DFT results

When trigonal AlBNP in P3m1 (+2% biaxial strain in (0001), no Poisson relaxation) is calculated with r2SCAN, the theoretical minimum direct band gap is 1.446 eV.

We ran PBEsol on Ni5Te8 in P-3m1 (on the lattice of Cr5Te8) and found that its electronic density of states near the Fermi level (within about 0.4 eV) is 0.660 states/eV per atom.

When PtCd2Zn in P4/mmm (-1% uniaxial strain along [001]) is calculated with LDA, the volume per atom is 16.8 Å^3/atom.

We ran PBE on FePd in R-3m and found that its formation energy from the elements is 0.02 eV atom⁻¹.

When tetragonal HgZnSTe in P-4m2 is calculated with PBE, the volume per atom is 27.9 Å^3/atom.

We ran PBE on NiAs-type CrSb in P6<sub>3</sub>/mmc (spin-unpolarized) (remark: doubtful: it includes the strain energy of another functional's geometry) and found that its energy relative to the FM-initialized state is 537.5 meV per Cr atom.

When trigonal NbVN<sub>2</sub> in P3m1 (-1% equibiaxial strain in (0001)) is calculated with PET-OMAD-S (machine-learned potential), the strain energy per atom is 3.756 meV atom⁻¹ and the ⟨σ<sub>∥</sub>⟩ (tension positive) is -6.427 GPa.

When monoclinic In<sub>2</sub>Al<sub>2</sub>N<sub>3</sub>As in Cm (-2.4% [010] uniaxial strain) is calculated with PET-OMAD-S (machine-learned potential), the volume per atom is 15.2 Å^3/atom.

We ran PBE+D3 on a sheet of BiSbTe3 (+3% biaxial strain in its plane) (remark: without LO-TO splitting) and found that its maximum zone-center phonon frequency (no LO-TO splitting) is 154 cm^-1.

We ran PBEsol on orthorhombic Pt<sub>3</sub>PdZn<sub>4</sub> in Pmm2 (+2.25% equibiaxial strain in (001)) and found that its volume per atom is 14.3 Å^3/atom.

When δ-WN (-1.5% equibiaxial strain in (11-20)) is calculated with SCAN, the volume per atom is 9.9 Å^3/atom. Experimentally, unstrained WN (P-6m2) has a volume of 10.23 Å³/atom (diffraction).

When monoclinic Nb<sub>3</sub>AsP<sub>2</sub> in Cm (+3% equibiaxial strain in (001)) is calculated with LAK, the electronic density of states near the Fermi level (within about 0.4 eV) is 0.229 states/eV per atom.